Computed values

[LDA] BaSnWO6 (P312): compression modulus = 93 GPa
[SevenNet-0 (machine-learned potential)] Ca2SiF8 (C2/m, #12): compression modulus = 60 GPa
[PET-MAD-S 1.6 (machine-learned potential)] Y2AgF8 (C2/m): compression modulus = 57 GPa
[PET-OMAD-S (machine-learned potential)] Sr4Pd4Sb3As (Imm2): compression modulus = 59 GPa
[PBEsol] YGaN2 (P3m1, #156), on the lattice of YAlN2: compression modulus = 149 GPa
[HSE06] SrLa2InN (P4/mmm): compression modulus = 61 GPa
[PBEsol] Al4InP3Se3 (Pmm2, #25): compression modulus = 51 GPa
[PET-OMat-S (machine-learned potential)] TaNi2Al3 (P4/mmm, #123): compression modulus = 159 GPa
[PBEsol] TiVGe (Pmmn, #59): compression modulus = 164 GPa
[Stillinger-Weber (force field)] ordered Zn0.5Hg0.5Se0.5Te0.5 (P3m1, #156): compression modulus = 51 GPa
[PET-OMAD-S (machine-learned potential)] cotunnite-type SrH2 (Pnma, #62): compression modulus = 39 GPa [experiment: SrH2 (P63/mmc): bulk modulus = 42.4 GPa (extrapolated to zero pressure from above about 7 GPa, at room temperature, by x-ray diffraction under compression, on a powder)]
[PBEsol] CuGa4AlTe8 (P-42m, #111): compression modulus = 36 GPa
[HSE06] Lu3NbO7 (Cmcm, #63): compression modulus = 156 GPa
[PBEsol] Li4SrSb2 (R-3m): compression modulus = 32 GPa
[MACE-MPA-0 (machine-learned potential)] K3ScCl6 (R-3): compression modulus = 16 GPa
[PBEsol] FrCu3S2 (P-3m1, #164): compression modulus = 19 GPa
[LDA] YZn2Ge (P4/mmm, #123): compression modulus = 93 GPa
[PET-OMAD-S (machine-learned potential)] SrMg4Ge3 (P4/mmm, #123): compression modulus = 47 GPa
[PBEsol] Hg3Zn4Se7 (I-4m2): compression modulus = 59 GPa
[SevenNet-0 (machine-learned potential)] MoCuFeAl (P4mm, #99) (remark: doubtful: it relaxed to a cell whose proportions differ from the given one's by over 8%): compression modulus = 189 GPa
[PET-OMAD-S (machine-learned potential)] BaMgO2 (Cmcm): compression modulus = 93 GPa
[BEEF-vdW] Hg3SSe2 (Cc, #9): compression modulus = 39 GPa
[PBEsol] Ta2WAl3 (R-3m, #166): compression modulus = 188 GPa
[rVV10] Hf3S4Te2 (P3m1): compression modulus = 34 GPa
[PBEsol] ordered Cd0.25Zn0.75S0.5Se0.5 (R3m, #160): compression modulus = 65 GPa
[PBEsol] Lu2ScSn3O6 (C2/m, #12): compression modulus = 118 GPa
[PET-OMAD-S (machine-learned potential)] Sc3In2GaN6 (P-3m1, #164): compression modulus = 194 GPa
[PET-MAD-S 1.6 (machine-learned potential)] Nb6ReAl (Pm-3, #200): compression modulus = 148 GPa
[PET-MAD-S 1.6 (machine-learned potential)] SrSn2Bi (P4/mmm, #123): compression modulus = 42 GPa
[PBEsol] Ti3C2As (P63/mmc): compression modulus = 202 GPa
[PBEsol] ordered In0.25Ga0.75P0.5Sb0.5 (R3m, #160): compression modulus = 59 GPa
[HSE06] LaCaNi4In2 (P-6m2, #187): compression modulus = 62 GPa